Formula	Space group	Method	Remark	E_form [eV atom⁻¹]	experiment
orthorhombic WSiGe	No. 59	PBE	-	-0.12	-
hexagonal ScP (scandium monophosphide)	No. 194	r2SCAN	doubtful: it includes the strain energy of another functional's geometry	-1.65	ScP (Fm-3m): formation enthalpy = -1.78 eV/atom (298 K, Knudsen effusion at 1767-2209 K)